DFT (LDA) run on CsCl-type CsH [Pm-3m] finished: volume per atom = 24.4 Å^3/atom; vs expt.: CsH (Fm-3m): volume = 32.40 Å³/atom (diffraction)
PBE+U run on Li3CuV4O12 [C2] finished: volume per atom = 16.3 Å^3/atom